Simulation summary

| compound | space group | case | theory | ionization energy [eV] | measured |
|---|---|---|---|---|---|
| (100)-oriented beta-Ga₂O₃ surface | - | 17.9 Å film | HSE06@PBE | 8.4 | - |
| (110)-oriented Na₂Se₃ surface | Cmc2₁ | 17.3 Å film | PBEsol | 4.8 | - |
| wurtzite ZnO | P63mc | (10-10) surface, 5.6 Å film | PBEsol | 5.9 | ionisation energy 7.82 eV ((10-10) face) |
| (010)-oriented O₃TiZn surface | Pna2₁ | 7.6 Å film | PBE | 7.1 | - |